r2SCAN+rVV10 run on SnWO3 [R-3] finished: atomic volume = 14.6 A^3/atom
DFT-PBEsol run on Ti2V5Al [P4/mmm] finished: atomic volume = 14.2 A^3/atom
DFT-r2SCAN run on TiV2Co9 [P-3m1] finished: atomic volume = 11.1 A^3/atom
DFT-r2SCAN run on TiNbSn2 [Pm], treated as non-magnetic finished: atomic volume = 20.3 A^3/atom
DFT-r2SCAN run on MnAlB4 [I-4m2] finished: atomic volume = 8.0 A^3/atom
r2SCAN+rVV10 run on Sn3Se7 [C2/m] finished: atomic volume = 27.3 A^3/atom
r2SCAN+rVV10 run on ZnSeF6 [R-3] finished: atomic volume = 13.8 A^3/atom
r2SCAN+U+rVV10 run on Mn2WO7 [Cc] finished: atomic volume = 9.9 A^3/atom
DFT-r2SCAN run on YRh [Cmcm] finished: atomic volume = 21.1 A^3/atom [experimental value: YRh (Pm-3m): volume = 19.77 Å³/atom (diffraction)]
DFT-r2SCAN run on TiTa3N6 [F222] finished: atomic volume = 11.8 A^3/atom
r2SCAN+rVV10 run on Sn3O5Te [P-1] finished: atomic volume = 15.9 A^3/atom
r2SCAN+rVV10 run on Mg3WP4 [Pmn2_1] finished: atomic volume = 23.6 A^3/atom
DFT-r2SCAN run on BaSnNbN3 [P21/c] finished: atomic volume = 19.6 A^3/atom
r2SCAN+U run on Mn2VF6 [P-31m] finished: atomic volume = 12.6 A^3/atom
r2SCAN+rVV10 run on WSi2O7 [C2] finished: atomic volume = 12.7 A^3/atom
DFT-r2SCAN run on CoZn2In [P4_2/mnm] finished: atomic volume = 16.9 A^3/atom